FrNa2Se4Ta (I-42m) by r²SCAN+rVV10 shifted to the HSE06 gap => long-wavelength refractive index 2.14, optical dielectric constant 4.57, index of refraction at 589 nm 2.29, long-wavelength Δn 0.005, refractive-index anisotropy at 589 nm 0.001, Abbe number Vd 8.7
PSe3Cl (P21) by r²SCAN+rVV10 shifted to the HSE06 gap => long-wavelength refractive index 2.37, optical dielectric constant 5.62, index of refraction at 589 nm 2.60, long-wavelength Δn 0.651, refractive-index anisotropy at 589 nm 0.878, energy at which direct absorption first reaches 1 per micrometre 2.73 eV
BeBr6Mg2 (C2/c) by r²SCAN+rVV10 shifted to the HSE06 gap => long-wavelength refractive index 1.75, optical dielectric constant 3.08, index of refraction at 589 nm 1.78, long-wavelength Δn 0.025, refractive-index anisotropy at 589 nm 0.026, Abbe number Vd 37
BrCl3Ru (C2/m) by r²SCAN+rVV10 shifted to the HSE06 gap => long-wavelength refractive index 2.46, optical dielectric constant 6.06, index of refraction at 589 nm 2.91, long-wavelength Δn 0.395, refractive-index anisotropy at 589 nm 0.754, energy at which direct absorption first reaches 1 per micrometre 2.07 eV
Y2ZnPtO6 (P21/c) by r²SCAN shifted to the HSE06 gap => long-wavelength refractive index 2.23, optical dielectric constant 4.98, index of refraction at 589 nm 2.30, long-wavelength Δn 0.065, refractive-index anisotropy at 589 nm 0.073, Abbe number Vd 23
α-N (Pa-3) by r²SCAN+rVV10 shifted to the HSE06 gap => long-wavelength refractive index 1.35, optical dielectric constant 1.82, index of refraction at 589 nm 1.36, Abbe number Vd 81, energy at which direct absorption first reaches 1 per micrometre 9.97 eV, computed absorption onset relative to the band gap 0.33 eV; vs expt.: electronic permittivity = 1.51 (11 K, THz pulsed spectroscopy and FTIR); N2 (Pa-3): refractive index = 1.22 (film, at 632.8 nm, 20 K)
LiO6OsW (P4_2nm) by r²SCAN shifted to the HSE06 gap => long-wavelength refractive index 2.83, optical dielectric constant 8.00, index of refraction at 589 nm 4.21, long-wavelength Δn 0.038, refractive-index anisotropy at 589 nm 0.053, energy at which direct absorption first reaches 1 per micrometre 2.07 eV
AuNaO (I4/mmm) by r²SCAN shifted to the HSE06 gap + SOC => long-wavelength refractive index 2.25, optical dielectric constant 5.04, index of refraction at 589 nm 2.43, long-wavelength Δn 0.183, refractive-index anisotropy at 589 nm 0.276, energy at which direct absorption first reaches 1 per micrometre 2.41 eV
AgCoH6Li2 (P-3m1) by r²SCAN shifted to the HSE06 gap => long-wavelength refractive index 2.04, optical dielectric constant 4.16, index of refraction at 589 nm 2.12, long-wavelength Δn 0.232, refractive-index anisotropy at 589 nm 0.274, energy at which direct absorption first reaches 1 per micrometre 3.31 eV
FeO24P6V3 (R3) by r²SCAN+U shifted to the HSE06 gap => long-wavelength refractive index 2.17, optical dielectric constant 4.70, index of refraction at 589 nm 2.47, long-wavelength Δn 0.047, refractive-index anisotropy at 589 nm 0.052, energy at which direct absorption first reaches 1 per micrometre 2.50 eV
F6Li2SrZn (R3) by r²SCAN shifted to the HSE06 gap => long-wavelength refractive index 1.46, optical dielectric constant 2.14, index of refraction at 589 nm 1.47, long-wavelength Δn 0.014, refractive-index anisotropy at 589 nm 0.014, Abbe number Vd 100
α-AgMgSb by r²SCAN shifted to the HSE06 gap => long-wavelength refractive index 4.48, optical dielectric constant 20.1, index of refraction at 589 nm 4.86, long-wavelength Δn 0.010, refractive-index anisotropy at 589 nm 0.203, energy at which direct absorption first reaches 1 per micrometre 0.75 eV